Computed values

BEEF-vdW gives orthorhombic intermetallic RuPtAgAl₃ in #38 an electronic DOS in a window of about ±0.2 eV centered on the Fermi energy of 0.497 states/eV per atom.

LDA predicts that rhombohedral BaPdNiSi (barium palladium nickel silicide) in #160 (cell parameters taken from BaPdNiGa) has an electronic DOS in a window of about ±0.2 eV centered on the Fermi energy of 0.679 states/eV per atom and a Fermi-surface average of v_F of 4.587 10⁵ m/s.

HSE gives ZrWCoSi2 in I-4m2 (+3% biaxial strain in the (110) plane, other dimensions held) an electronic DOS in a window of about ±0.2 eV centered on the Fermi energy of 0.292 states/eV per atom, a DOS spin polarization near E_F of -13.71 %, a largest single-site spin moment (m_max) of 2.114 Bohr magnetons, an E(ε) − E(0) of 35.89 meV atom⁻¹ and an average in-plane normal stress (+ tensile, − compressive) of 11.87 GPa.

HSE06+D3(BJ) predicts that monoclinic ZrHfSe₂Te₂ in #12 (-2.4% (100) biaxial strain) has an electronic DOS in a window of about ±0.2 eV centered on the Fermi energy of 0.129 states/eV per atom, an E(ε) − E(0) of 11.04 meV atom⁻¹ and an average in-plane normal stress (+ tensile, − compressive) of -2.745 GPa.

SCAN predicts that tetragonal intermetallic Zr₄ZnGa in #97 has an electronic DOS in a window of about ±0.2 eV centered on the Fermi energy of 0.845 states/eV per atom.

PBEsol+SOC gives trigonal In₃As₂S in #164 an electronic DOS in a window of about ±0.2 eV centered on the Fermi energy of 0.273 states/eV per atom.

HSE predicts that tetragonal intermetallic NiRhAl₂ in #119 has an electronic DOS in a window of about ±0.2 eV centered on the Fermi energy of 0.315 states/eV per atom, a Fermi-surface average of v_F of 6.779 10⁵ m/s, an elastic stiffness coefficient c11 of 211.8 GPa, an elastic stiffness coefficient c12 of 237.1 GPa, an elastic stiffness coefficient c13 of 119.5 GPa and an elastic stiffness coefficient c33 of 268.0 GPa.

GGA-PBEsol predicts that orthorhombic intermetallic LaYRhNi in #38 has an electronic DOS in a window of about ±0.2 eV centered on the Fermi energy of 0.640 states/eV per atom, a Fermi-surface average of v_F of 4.090 10⁵ m/s, a Voigt–Reuss–Hill shear modulus of 20.84 GPa, a Young's modulus E in the Hill approximation of 57.65 GPa, a direction-averaged Drude plasma frequency of 4.045 eV and an orientationally averaged ρλ figure of merit of 13.90 10⁻¹⁶ Ω m².

r²SCAN-L gives Cs2Ta2TeSSe4 in P1 (on the lattice of Cs2V2TeSSe4) an electronic DOS in a window of about ±0.2 eV centered on the Fermi energy of 0.201 states/eV per atom.

LDA gives L21 AlFeCo₂ (-1% (001) biaxial strain) an electronic DOS in a window of about ±0.2 eV centered on the Fermi energy of 0.504 states/eV per atom, a Fermi-surface average of v_F of 3.766 10⁵ m/s, a DOS spin polarization near E_F of -12.05 %, a largest single-site spin moment (m_max) of 2.538 Bohr magnetons, an E(ε) − E(0) of 2.011 meV atom⁻¹ and an average in-plane normal stress (+ tensile, − compressive) of -3.023 GPa. In the lab, CoFe0.5Al0.5 (Pm-3m) shows an ordered moment of 2.68 μB (film, 10 nm, for Fe, 300 K, XMCD sum rules).

optB86b-vdW gives tetragonal VWCo₂Sb₂ (vanadium tungsten cobalt antimonide) in #115 an electronic DOS in a window of about ±0.2 eV centered on the Fermi energy of 1.040 states/eV per atom, a DOS spin polarization near E_F of 82.38 % and a largest single-site spin moment (m_max) of 1.992 Bohr magnetons.

LDA predicts that rhombohedral MgSnTe₂ (magnesium tin telluride) in #166 (under 2 GPa) has an electronic DOS in a window of about ±0.2 eV centered on the Fermi energy of 0.047 states/eV per atom.

WC gives orthorhombic intermetallic Mg₂PdGa₃ in #25 (remark: doubtful) an electronic DOS in a window of about ±0.2 eV centered on the Fermi energy of 0.280 states/eV per atom.

r²SCAN+D4 predicts that Cu6MgAl in P-6m2 (remark: doubtful) has an electronic DOS in a window of about ±0.2 eV centered on the Fermi energy of 0.311 states/eV per atom.

r²SCAN gives tetragonal intermetallic NbCu₂Al₃ in #123 (cell parameters taken from NbPd₂Al₃) an electronic DOS in a window of about ±0.2 eV centered on the Fermi energy of 0.374 states/eV per atom, a direction-averaged Drude plasma frequency of 4.918 eV, a Drude ħω_p (ab-plane component) of 5.041 eV, a c-axis Drude plasma frequency of 4.662 eV, an orientationally averaged ρλ figure of merit of 13.15 10⁻¹⁶ Ω m² and a ρλ perpendicular to the c-axis of 12.29 10⁻¹⁶ Ω m².

TPSS gives tetragonal NbCoSi (niobium cobalt silicide) in #129 an electronic DOS in a window of about ±0.2 eV centered on the Fermi energy of 0.472 states/eV per atom.

HSE predicts that InLaPt2Al2 in P-3m1 has an electronic DOS in a window of about ±0.2 eV centered on the Fermi energy of 0.441 states/eV per atom, a Voigt–Reuss–Hill shear modulus of 40.83 GPa, a Young's modulus E in the Hill approximation of 108.8 GPa, an elastic stiffness coefficient c11 of 200.6 GPa, an elastic stiffness coefficient c12 of 103.1 GPa and an elastic stiffness coefficient c13 of 70.57 GPa.

r²SCAN+rVV10 gives NbS in P-6m2 (+2% biaxial strain in the (10-10) plane, other dimensions held) an electronic DOS in a window of about ±0.2 eV centered on the Fermi energy of 0.638 states/eV per atom, a Fermi-surface average of v_F of 5.575 10⁵ m/s, an E(ε) − E(0) of 16.93 meV atom⁻¹ and an average in-plane normal stress (+ tensile, − compressive) of 8.555 GPa.

rMS-RPBEl gives tetragonal Ba₂IrO₄ (barium iridium oxide) in #139 (applied [100]–[001] shear of +2.4%) an electronic DOS in a window of about ±0.2 eV centered on the Fermi energy of 0.550 states/eV per atom, an E(ε) − E(0) of 1.160 meV atom⁻¹ and a shear component of the stress tensor of 1.008 GPa.

LDA gives cubic indium monotelluride (InTe) in #225 (-1.2% (111) biaxial strain) an electronic DOS in a window of about ±0.2 eV centered on the Fermi energy of 0.425 states/eV per atom, a Fermi-surface average of v_F of 10.84 10⁵ m/s, an E(ε) − E(0) of 1.995 meV atom⁻¹ and an average in-plane normal stress (+ tensile, − compressive) of -0.848 GPa.

vdW-DF-cx gives hexagonal intermetallic TiNiGa in #189 (+0.5% (10-10) biaxial strain) an electronic DOS in a window of about ±0.2 eV centered on the Fermi energy of 0.660 states/eV per atom.

r²SCAN predicts that monoclinic BaNi₂As₂ (barium nickel arsenide) in #12 has an electronic DOS in a window of about ±0.2 eV centered on the Fermi energy of 0.619 states/eV per atom, a direction-averaged Drude plasma frequency of 4.100 eV and an orientationally averaged ρλ figure of merit of 13.88 10⁻¹⁶ Ω m². In the lab, BaNi2As2 (I4/mmm) shows a plasma energy of 4.33 eV (roughly, in the basal plane, from the sum rule up to 7,500 cm⁻¹, at 300 K, by optical reflectance, on a single crystal).

r²SCAN gives Ca4Ni in Pm-3m an electronic DOS in a window of about ±0.2 eV centered on the Fermi energy of 0.682 states/eV per atom.

HSEsol gives tetragonal intermetallic NiAg₂ in #139 an electronic DOS in a window of about ±0.2 eV centered on the Fermi energy of 0.394 states/eV per atom and a Fermi-surface average of v_F of 7.131 10⁵ m/s.

HLE17 predicts that hexagonal MoCoSi (molybdenum cobalt silicide) in #189 (remark: doubtful: the average over energy may be far from the value at the Fermi level itself, and can even change the other way) has an electronic DOS in a window of about ±0.2 eV centered on the Fermi energy of 1.090 states/eV per atom.

r²SCAN+D3(BJ) predicts that trigonal Zn₃STe₂ in #164 has an electronic DOS in a window of about ±0.2 eV centered on the Fermi energy of 0.303 states/eV per atom.

MN12-SX predicts that 4H-silver (-2% (0001) biaxial strain) has an electronic DOS in a window of about ±0.2 eV centered on the Fermi energy of 0.240 states/eV per atom and a Fermi-surface average of v_F of 15.75 10⁵ m/s.

BEEF-vdW gives TaNi2 in P6/mmm an electronic DOS in a window of about ±0.2 eV centered on the Fermi energy of 1.245 states/eV per atom and a Fermi-surface average of v_F of 3.460 10⁵ m/s.

HSE gives B2 InPd (under uniaxial strain of +0.8% in the [110] direction) an electronic DOS in a window of about ±0.2 eV centered on the Fermi energy of 0.265 states/eV per atom, a Fermi-surface average of v_F of 12.98 10⁵ m/s, an E(ε) − E(0) of 0.557 meV atom⁻¹ and a σ_uniaxial (tensile > 0) of 1.103 GPa.

LAK predicts that tetragonal intermetallic AuSn₂In in #119 has an electronic DOS in a window of about ±0.2 eV centered on the Fermi energy of 0.376 states/eV per atom and a Fermi-surface average of v_F of 10.77 10⁵ m/s.

r²SCAN-L predicts that trigonal TaVN (tantalum vanadium nitride) in #157 has an electronic DOS in a window of about ±0.2 eV centered on the Fermi energy of 0.431 states/eV per atom.

BEEF-vdW predicts that monoclinic intermetallic Ag₄AuSn in #5 (-3.6% [001] uniaxial strain, lateral dimensions fixed) has an electronic DOS in a window of about ±0.2 eV centered on the Fermi energy of 0.294 states/eV per atom and a σ_uniaxial (tensile > 0) of -4.672 GPa.